DFT results

We ran HSE06+D3(BJ) on 1T-NbS$_2$ in #164 (pressure: 2 GPa) and found that its calculated band gap E$_g$ is 0.0 eV. Experiment gives NbS2 (phase not stated) at ambient pressure a band gap of 0 eV (a metal, no gap).
When WSnTe$_4$ in #8 is calculated with SevenNet-0 (machine-learned potential) (remark: doubtful: it includes the strain energy of another functional's geometry), the formation energy is 0.0 eV/atom.
When C12H12Br4CuN2 in P-1 (at 2 GPa) is calculated with r²SCAN, the density of states within about 0.4 eV of the Fermi energy is 0.082 states/eV per atom.
We ran HSE06 on In$_2$Ga$_2$AsSb$_3$ in #166 (uniaxially strained by -2.25% along [0001]) and found that its calculated band gap E$_g$ is 0.0 eV.
We ran r²SCAN on HfZn$_3$Ga$_3$ in #166 and found that its formation energy is -0.2 eV/atom.
When Ga$_3$Al$_2$N$_3$P$_2$ in #8 is calculated with GGA-PBEsol (remark: doubtful: the gap is so narrow that the bands may be crossed or inverted), the calculated band gap E$_g$ is 0.1 eV.
We ran GGA-PBEsol on CdSe in #152 (remark: doubtful) and found that its volume per atom is 25 Å^3/atom. Experiment gives CdSe (P63mc) a volume of 28.05 Å³/atom (diffraction).
We ran GGA-PBEsol on Sc$_6$Zn$_5$Si in #65 (remark: doubtful: the average over energy may be far from the value at the Fermi level itself, and can even change the other way) and found that its density of states within about 0.4 eV of the Fermi energy is 0.726 states/eV per atom.
We ran HSE06 on LiLuH4 in I41/a and found that its strong optical absorption onset E$_{onset}$ at 10 μm⁻¹ is 4.150 eV, its optical reflectivity at a wavelength of 589 nm is 12.31 %, its refractive index n (λ = 589 nm) is 2.081, its extinction coefficient at 589 nm is 0.000, its refractive index n (λ = 193 nm) is 1.998 and its extinction coefficient at 193 nm is 0.987.
We ran MS0 on CoCu$_2$Al$_4$ in #65 and found that its volume per atom is 13 Å^3/atom.
When SiN2 in Pa-3 (-1.2% biaxial strain in the (001) plane) is calculated with GGA-PBEsol, the electron band mass is 0.66 m₀.
We ran HSE06 on CaO in Pm-3m (at 4 GPa) and found that its unit-cell edge length a is 2.884 Å, its ρ$_{calc}$ is 3.884 g cm⁻³, its avg. NN distance r$_{NN}$ is 2.497 Å, its minimum distance from Ca to its nearest neighbors is 2.497 Å, its distance from Ca to its farthest first-shell neighbor is 2.497 Å and its ΔV/V$_0$ is -3.130 %. Experiment gives CaO (Fm-3m) at ambient pressure a density of 3.32 g/cm³ (theoretical density).
We ran HSE06 on MgMnZn2N in P4/mmm (at the lattice parameters of MgMnNi2N) and found that its magnetic moment per atom is 0.6 Bohr magnetons per atom.
We ran HSE06 on MnCo$_3$ in #187 (in the WCo$_3$ lattice) and found that its magnetic moment per atom is 2.4 Bohr magnetons per atom. As measured, unstrained Co0.75Mn0.25 (alloy, Fm-3m) has a saturation moment per atom of 0.5 μB (magnetisation).
We ran HSE06 on AlGa$_2$ in #139 (in the InGa$_2$ lattice) (remark: doubtful) and found that its average electron speed at the Fermi level is 12.18 10⁵ m/s.
We ran r²SCAN on CsInBiH in #156 (remark: doubtful: it includes the strain energy of another functional's geometry) and found that its formation energy is -0.4 eV/atom.
We ran SOGGA on Fe$_6$CN$_2$ in #162 (pressure: 15 GPa) and found that its volume per atom is 9 Å^3/atom.
When Ta$_4$Ru$_2$NiAl$_9$ in #99 (-4.5% biaxial strain in (001), no Poisson relaxation) is calculated with MGGAC, the density of states within about 0.4 eV of the Fermi energy is 0.548 states/eV per atom.
We ran r²SCAN on TiTaNiGe$_5$ in #123 and found that its formation energy is 0.1 eV/atom.
When MgCdTe$_2$ in #38 is calculated with DSH, the calculated band gap E$_g$ is 2.5 eV.
When ZrV$_2$S in #63 is calculated with r2SCAN+SOC, the volume per atom is 15 Å^3/atom.
When Sn$_4$GeSi$_3$ in #156 is calculated with rSCAN (remark: doubtful: it includes the strain energy of another functional's geometry), the formation energy is 0.2 eV/atom.
We ran HSE06 on MgCd$_2$SSe$_2$ in #44 and found that its calculated lowest direct bandgap is 2.155 eV, its shear modulus (VRH average) is 17.57 GPa, its polycrystalline Young's modulus (Hill) is 47.45 GPa, its Poisson's ratio (Voigt–Reuss–Hill average) is 0.350, its longitudinal sound velocity v$_l$ (polycrystalline) is 4.098 km s⁻¹ and its polycrystalline transverse sound velocity is 1.969 km s⁻¹.
When Nb2SnVS8 in Pmm2 is calculated with HSE06+D3(BJ) (remark: doubtful: it includes the strain energy of another functional's geometry), the formation energy is -0.9 eV/atom.
When CrGa in #227 (in the CrAl lattice) is calculated with r²SCAN, the maximum atom-resolved spin moment is 3.105 Bohr magnetons.
We ran r²SCAN on LaPdIn$_4$Ga$_2$ in #123 and found that its unit-cell edge length a is 4.588 Å, its c-axis lattice parameter is 8.665 Å, its ρ$_{calc}$ is 7.683 g cm⁻³ and its avg. NN distance r$_{NN}$ is 2.756 Å.
When HfFeRhTl in #216 is calculated with SCAN, the volume per atom is 16 Å^3/atom.
When FeCoSi in Pnma (-1.2% biaxial strain in the (010) plane) is calculated with N12, the density of states within about 0.4 eV of the Fermi energy is 1.204 states/eV per atom, the electron spin polarization in an energy window around E$_F$ is -10.46 % and the maximum atom-resolved spin moment is 0.398 Bohr magnetons.
When SnGe$_3$O$_8$ in #12 (uniaxially strained by +2% along [100]) is calculated with GW (G0W0@PBE), the calculated band gap E$_g$ is 3.1 eV.
We ran GGA-PBEsol on NaCrTe$_2$ in #164 and found that its shear modulus (VRH average) is 22.84 GPa, its polycrystalline Young's modulus (Hill) is 57.53 GPa, its second-order elastic constant C$_{11}$ is 79.96 GPa, its second-order elastic constant C$_{12}$ is 25.85 GPa, its second-order elastic constant C$_{13}$ is 23.92 GPa and its second-order elastic constant C$_{33}$ is 56.77 GPa.
When NaAgIn$_2$Se$_4$ in #39 is calculated with GGA-PBEsol, the ρ$_{calc}$ is 4.851 g cm⁻³, the avg. NN distance r$_{NN}$ is 2.587 Å, the unit-cell edge length a is 8.873 Å, the cell length b is 8.613 Å and the c-axis lattice parameter is 12.12 Å.
When H$_4$CdO$_2$F$_2$ in #12 is calculated with r2SCAN+rVV10, the volume per atom is 9 Å^3/atom.